Relaxed structures from a DFT study of interstitial F in SrBi2Ta2O9 (Cmc21)

They can include metastable forms and reference structures, such as a clean host or a free molecule. Learned potentials proposed many of the starting structures, and made any amorphous part.

A periodic cell (Bi16FO72Sr8Ta16, charge +5), relaxed in HSE06 with forces of up to 0.32 eV/Å left:
113
Lattice="0 0 -11.1166 0 11.1055 -5.5583 12.5713 -2.7764 0" pbc="T T T"
O 1.672 8.371 -15.406
O 10.437 8.396 -15.44
O 6.254 8.568 -15.22
O 8.625 4.521 -14.074
O 0.001 6.744 -14.093
O 3.911 7.412 -14.12
Ta 10.478 4.195 -13.956
Ta 2.027 6.984 -13.989
Sr 12.524 6.951 -13.99
Bi 5.094 4.195 -13.688
Bi 7.547 6.891 -13.542
Bi 4.949 9.513 -13.338
O 10.541 2.74 -12.669
O 2.041 5.516 -12.706
O 10.48 8.285 -12.687
O 1.629 2.702 -12.604
O 10.872 5.527 -12.61
O 1.654 8.298 -12.612
O 6.086 2.611 -12.476
O 6.364 5.456 -12.411
O 6.222 8.16 -12.346
Bi 4.304 1.644 -11.747
O 3.866 3.74 -11.514
O 8.62 1.041 -11.411
O 3.912 9.352 -11.383
O 8.623 6.515 -11.326
Sr 12.521 -1.388 -11.197
Ta 10.424 1.374 -11.2
Sr 12.528 4.15 -11.185
Ta 2.01 4.199 -11.22
O 0.017 4.359 -11.211
Ta 10.529 6.962 -11.194
O 12.531 7.178 -11.232
Ta 2.053 9.702 -11.213
Bi 7.52 -1.601 -11.133
Bi 7.721 4.601 -10.878
Bi 5.002 7.028 -10.689
O 2.123 0.05 -9.903
O 5.994 0.43 -9.907
O 5.984 2.587 -9.895
O 10.444 2.814 -9.899
O 2.125 5.613 -9.921
O 10.412 8.392 -9.908
O 10.808 0.024 -9.825
O 6.666 1.508 -9.778
O 1.825 2.793 -9.827
O 10.828 5.584 -9.842
O 1.682 8.362 -9.847
O 6.321 5.606 -9.636
O 6.199 8.398 -9.555
O 8.613 4.574 -8.569
O 0.018 1.185 -8.508
O 12.536 3.936 -8.502
O 3.918 7.333 -8.512
Ta 10.371 -1.345 -8.417
O 8.564 -0.974 -8.351
Ta 1.932 1.387 -8.426
Sr 12.541 1.408 -8.443
Ta 10.463 4.169 -8.42
Sr 12.528 6.924 -8.403
Ta 2.043 6.974 -8.428
F 3.915 1.612 -8.255
Bi 7.604 6.617 -7.961
Bi 4.897 9.412 -7.988
Bi 5.034 4.029 -7.694
Bi 7.868 1.1 -7.494
O 2.046 5.506 -7.154
O 2.004 -0.072 -7.132
O 10.863 -0.018 -7.056
O 10.401 2.703 -7.122
O 1.699 2.754 -7.053
O 1.655 8.302 -7.073
O 10.509 8.306 -7.12
O 10.814 5.519 -7.046
O 6.329 2.62 -6.77
O 6.301 5.432 -6.768
O 6.284 8.221 -6.811
O 6.299 -0.089 -6.678
O 3.964 3.919 -5.844
O 8.594 6.707 -5.791
O 3.886 9.267 -5.814
Sr 12.542 -1.396 -5.666
Ta 2.086 4.194 -5.667
O 0.003 4.418 -5.709
O 12.547 7.177 -5.692
O 8.676 0.989 -5.594
Ta 10.599 1.402 -5.589
Sr 12.549 4.202 -5.634
Ta 10.47 6.946 -5.632
Ta 2.046 9.719 -5.649
Bi 5.146 1.485 -5.188
Bi 7.611 4.402 -5.054
Bi 4.888 7.227 -5.086
Bi 7.542 -1.308 -4.974
O 2.102 0.045 -4.361
O 2.118 5.614 -4.361
O 10.898 0.029 -4.256
O 1.74 2.821 -4.297
O 10.503 2.834 -4.333
O 10.809 5.595 -4.28
O 6.269 2.972 -4.052
O 6.292 0.109 -3.956
O 6.313 5.744 -3.961
O 12.551 -1.648 -2.984
O 8.596 -1.057 -2.92
Ta 1.949 1.399 -2.924
Ta 10.463 -1.364 -2.846
Sr 12.564 1.438 -2.827
O 3.877 1.722 -2.75
Bi 7.523 1.213 -2.312
O 2.069 -0.038 -1.568
O 10.876 -0.026 -1.502
O 6.282 -0.196 -1.189

A periodic cell (Bi16FO72Sr8Ta16, charge +5), relaxed in DD-RSH-CAM with forces of up to 0.34 eV/Å left:
113
Lattice="0 0 -11.1166 0 11.1055 -5.5583 12.5713 -2.7764 0" pbc="T T T"
O 1.667 8.355 -15.429
O 10.455 8.382 -15.437
O 6.207 8.617 -15.234
O 8.653 4.529 -14.098
O -0.001 6.754 -14.098
O 3.89 7.396 -14.136
Ta 10.5 4.195 -13.963
Ta 2.016 6.981 -13.992
Sr 12.528 6.952 -14.002
Bi 5.126 4.202 -13.646
Bi 7.562 6.869 -13.467
Bi 4.961 9.504 -13.302
O 10.556 2.753 -12.669
O 2.017 5.535 -12.691
O 10.487 8.3 -12.683
O 1.596 2.721 -12.634
O 10.875 5.535 -12.632
O 1.651 8.314 -12.635
O 6.054 2.572 -12.495
O 6.416 5.41 -12.407
O 6.196 8.124 -12.343
Bi 4.299 1.64 -11.756
O 3.827 3.704 -11.531
O 8.639 1.048 -11.416
O 3.886 9.36 -11.384
O 8.64 6.506 -11.34
O 12.523 7.17 -11.251
Sr 12.518 -1.394 -11.206
Ta 10.44 1.377 -11.202
Ta 1.983 4.192 -11.227
Sr 12.528 4.15 -11.2
O 0.007 4.358 -11.226
Ta 10.553 6.966 -11.199
Ta 2.042 9.704 -11.218
Bi 7.491 -1.587 -11.116
Bi 7.767 4.628 -10.806
Bi 5.011 7.042 -10.621
O 2.072 0.025 -9.888
O 6.05 0.452 -9.868
O 1.785 2.774 -9.854
O 10.461 2.803 -9.898
O 2.093 5.585 -9.909
O 10.84 5.578 -9.867
O 1.669 8.348 -9.871
O 10.435 8.374 -9.902
O 10.819 0.018 -9.844
O 6.67 1.525 -9.788
O 5.994 2.553 -9.847
O 6.357 5.646 -9.631
O 6.179 8.438 -9.545
O 8.646 4.604 -8.592
O 0.003 1.19 -8.506
Sr 12.54 1.413 -8.454
O 12.531 3.949 -8.525
O 3.896 7.33 -8.531
Ta 10.393 -1.341 -8.421
O 8.596 -0.951 -8.352
Ta 1.913 1.384 -8.432
Ta 10.491 4.173 -8.421
Sr 12.531 6.933 -8.416
Ta 2.028 6.973 -8.438
F 3.865 1.63 -8.292
Bi 7.625 6.62 -7.893
Bi 4.9 9.405 -7.943
Bi 5.051 4.019 -7.654
Bi 7.842 1.062 -7.491
O 1.976 -0.046 -7.116
O 10.875 -0.008 -7.073
O 10.439 2.724 -7.12
O 1.681 2.769 -7.077
O 2.004 5.532 -7.139
O 10.832 5.527 -7.069
O 1.642 8.311 -7.098
O 10.526 8.319 -7.115
O 6.293 2.577 -6.754
O 6.327 5.409 -6.762
O 6.28 8.217 -6.796
O 6.315 -0.122 -6.676
O 3.935 3.939 -5.865
O 8.624 6.677 -5.812
O 3.857 9.28 -5.845
Sr 12.544 -1.394 -5.675
Ta 2.063 4.193 -5.675
O 0.001 4.401 -5.71
O 12.535 7.157 -5.7
Ta 2.029 9.71 -5.655
O 8.697 0.988 -5.639
Ta 10.609 1.401 -5.6
Sr 12.552 4.195 -5.645
Ta 10.496 6.949 -5.632
Bi 5.167 1.506 -5.148
Bi 7.624 4.427 -5.003
Bi 4.899 7.221 -5.028
Bi 7.55 -1.302 -4.933
O 2.057 0.021 -4.343
O 10.895 0.025 -4.277
O 1.747 2.802 -4.318
O 10.528 2.818 -4.33
O 2.078 5.591 -4.349
O 10.819 5.585 -4.3
O 6.243 3.018 -4.051
O 6.344 0.152 -3.975
O 6.337 5.778 -3.948
O 12.543 -1.634 -3
Ta 10.484 -1.363 -2.852
O 8.622 -1.05 -2.941
Ta 1.934 1.398 -2.923
Sr 12.557 1.441 -2.842
O 3.851 1.685 -2.722
Bi 7.538 1.199 -2.281
O 2.008 -0.015 -1.544
O 10.88 -0.02 -1.519
O 6.316 -0.224 -1.222

A periodic cell (Bi16FO72Sr8Ta16, charge +5), relaxed in DD-RSH-CAM with forces of up to 0.24 eV/Å left:
113
Lattice="0 0 -11.1166 0 11.1055 -5.5583 12.5713 -2.7764 0" pbc="T T T"
O 1.664 8.357 -15.426
O 10.476 8.38 -15.431
O 6.231 8.587 -15.239
O 8.66 4.527 -14.094
O -0.001 6.757 -14.097
O 3.887 7.384 -14.146
Ta 10.503 4.194 -13.959
Ta 2.013 6.983 -13.993
Sr 12.529 6.955 -14.002
Bi 5.138 4.196 -13.659
Bi 7.552 6.873 -13.496
Bi 4.965 9.51 -13.283
O 10.566 2.756 -12.66
O 2.002 5.539 -12.69
O 10.514 8.299 -12.677
O 1.614 2.706 -12.622
O 10.878 5.534 -12.628
O 1.653 8.314 -12.634
O 6.026 2.558 -12.475
O 6.428 5.404 -12.414
O 6.195 8.117 -12.347
Bi 4.213 1.654 -11.781
O 3.823 3.728 -11.542
O 8.653 1.053 -11.403
O 3.892 9.366 -11.389
O 8.647 6.512 -11.342
Sr 12.526 -1.392 -11.201
Ta 10.444 1.375 -11.198
Ta 1.983 4.203 -11.22
Sr 12.528 4.154 -11.197
O 0.013 4.355 -11.222
Ta 10.557 6.967 -11.198
O 12.531 7.165 -11.245
Ta 2.041 9.701 -11.223
Bi 7.77 4.642 -10.83
Bi 5.015 7.048 -10.621
O 2.081 0.028 -9.893
O 5.95 0.492 -9.924
O 5.893 2.614 -9.936
O 1.803 2.776 -9.85
O 10.472 2.803 -9.888
O 2.1 5.591 -9.906
O 10.841 5.577 -9.862
O 1.68 8.348 -9.869
O 10.439 8.375 -9.9
O 10.821 0.014 -9.838
O 6.596 1.574 -9.826
O 6.373 5.661 -9.639
O 6.173 8.448 -9.552
O 8.647 4.606 -8.578
O 0.018 1.195 -8.498
O 12.539 3.95 -8.519
O 3.901 7.343 -8.523
Ta 10.391 -1.344 -8.422
Ta 1.923 1.386 -8.431
Sr 12.537 1.406 -8.446
Ta 10.492 4.17 -8.421
Sr 12.533 6.929 -8.416
Ta 2.029 6.974 -8.433
O 8.593 -0.994 -8.346
F 3.884 1.609 -8.299
Bi 7.635 6.6 -7.911
Bi 4.9 9.392 -7.936
Bi 5.04 4.026 -7.626
Bi 7.856 1.055 -7.515
O 1.986 -0.05 -7.119
O 10.863 -0.007 -7.074
O 10.443 2.73 -7.112
O 1.703 2.766 -7.076
O 2.017 5.529 -7.139
O 10.833 5.531 -7.065
O 1.642 8.31 -7.095
O 10.533 8.322 -7.111
O 6.293 2.578 -6.755
O 6.34 5.405 -6.759
O 6.283 8.206 -6.812
O 6.315 -0.117 -6.667
O 3.937 3.942 -5.835
O 8.625 6.71 -5.802
O 3.858 9.253 -5.831
Sr 12.537 -1.394 -5.687
Ta 2.052 4.194 -5.672
O 0.002 4.397 -5.723
O 12.546 7.162 -5.706
Ta 2.03 9.71 -5.654
O 8.691 0.993 -5.644
Ta 10.593 1.398 -5.599
Sr 12.547 4.192 -5.643
Ta 10.501 6.947 -5.632
Bi 5.176 1.498 -5.155
Bi 7.63 4.416 -5.002
Bi 4.89 7.223 -5.026
Bi 7.557 -1.286 -4.921
O 2.053 0.02 -4.35
O 10.9 0.025 -4.275
O 1.72 2.805 -4.319
O 10.537 2.812 -4.324
O 2.067 5.59 -4.346
O 10.823 5.585 -4.3
O 6.339 0.144 -3.955
O 6.259 3.011 -4.048
O 6.34 5.763 -3.946
O 12.545 -1.643 -2.992
O 8.625 -1.058 -2.927
Ta 1.925 1.397 -2.943
Ta 10.485 -1.362 -2.847
Sr 12.557 1.442 -2.837
O 3.841 1.715 -2.758
Bi 7.517 1.192 -2.239
O 2.039 -0.019 -1.551
O 10.89 -0.019 -1.515
O 6.324 -0.232 -1.157
Bi 7.515 -1.652 -0.017

A periodic cell (Bi16FO72Sr8Ta16, charge +5), relaxed in r2SCAN with forces of up to 0.45 eV/Å left:
113
Lattice="0 0 -11.1166 0 11.1055 -5.5583 12.5713 -2.7764 0" pbc="T T T"
O 1.701 8.385 -15.387
O 10.394 8.419 -15.45
O 6.26 8.565 -15.172
O 0.011 6.737 -14.09
O 3.945 7.433 -14.07
Ta 10.449 4.203 -13.965
O 8.587 4.532 -14.044
Sr 12.527 6.939 -13.982
Ta 2.049 6.985 -13.986
Bi 5.054 4.169 -13.694
Bi 7.546 6.859 -13.552
Bi 4.94 9.493 -13.421
O 10.527 2.723 -12.691
O 2.078 5.494 -12.722
O 10.432 8.276 -12.703
O 1.643 2.709 -12.587
O 10.865 5.52 -12.596
O 1.661 8.284 -12.587
O 6.177 2.672 -12.495
O 6.285 5.497 -12.374
O 6.264 8.214 -12.316
Bi 4.48 1.595 -11.68
O 8.592 1.018 -11.466
O 3.913 3.75 -11.49
O 3.93 9.331 -11.366
O 8.593 6.494 -11.315
Sr 12.52 -1.388 -11.198
Ta 10.413 1.372 -11.216
Sr 12.532 4.145 -11.176
Ta 2.043 4.184 -11.223
O 0.013 4.357 -11.212
Ta 10.495 6.948 -11.195
O 12.525 7.181 -11.227
Ta 2.066 9.7 -11.203
Bi 7.473 -1.424 -11.086
Bi 7.653 4.519 -10.875
Bi 4.99 7.016 -10.754
O 2.155 0.073 -9.902
O 10.412 2.827 -9.925
O 2.125 5.63 -9.935
O 10.391 8.406 -9.919
O 10.796 0.039 -9.817
O 6.067 0.302 -9.834
O 6.071 2.54 -9.798
O 1.845 2.809 -9.8
O 10.816 5.591 -9.82
O 1.684 8.372 -9.818
O 6.797 1.415 -9.709
O 6.247 5.547 -9.596
O 6.241 8.337 -9.539
O 8.568 4.556 -8.589
O 0.007 1.182 -8.515
Sr 12.549 1.411 -8.451
O 12.514 3.928 -8.475
O 3.942 7.29 -8.495
Ta 10.365 -1.337 -8.418
O 8.538 -0.901 -8.373
Ta 1.938 1.385 -8.417
Ta 10.428 4.169 -8.427
Sr 12.529 6.925 -8.39
Ta 2.069 6.966 -8.427
F 3.929 1.664 -8.18
Bi 7.561 6.687 -7.993
Bi 4.908 9.449 -8.045
Bi 5.025 4.046 -7.809
Bi 7.859 1.151 -7.486
O 10.304 2.651 -7.157
O 2.06 5.477 -7.165
O 2.019 -0.086 -7.138
O 1.68 8.291 -7.05
O 10.49 8.279 -7.133
O 10.862 -0.034 -7.036
O 1.671 2.747 -7.028
O 10.783 5.492 -7.023
O 6.368 2.677 -6.797
O 6.242 5.476 -6.763
O 6.293 8.265 -6.793
O 6.289 -0.063 -6.694
O 3.986 3.875 -5.857
O 8.563 6.67 -5.778
O 3.926 9.316 -5.809
O 12.561 1.666 -5.693
Ta 2.122 4.183 -5.667
O 12.545 7.173 -5.679
Sr 12.55 -1.404 -5.628
Ta 10.606 1.405 -5.589
Sr 12.559 4.219 -5.626
Ta 10.437 6.946 -5.634
Ta 2.07 9.72 -5.645
O 8.65 0.979 -5.549
Bi 5.092 1.48 -5.234
Bi 7.527 -1.34 -5.066
Bi 7.585 4.417 -5.125
Bi 4.925 7.222 -5.146
O 2.141 0.067 -4.368
O 10.474 2.865 -4.353
O 2.163 5.634 -4.373
O 1.76 2.838 -4.273
O 10.796 5.609 -4.258
O 10.884 0.041 -4.24
O 6.272 2.923 -4.08
O 6.236 0.057 -3.983
O 6.281 5.73 -3.973
O 12.568 -1.638 -2.974
Ta 10.442 -1.369 -2.854
O 8.575 -1.038 -2.92
Ta 1.997 1.4 -2.897
Sr 0 4.203 -2.817
O 3.932 1.722 -2.732
Bi 7.543 1.235 -2.46
O 2.079 -0.049 -1.567
O 10.87 -0.041 -1.492
O 6.21 -0.115 -1.282
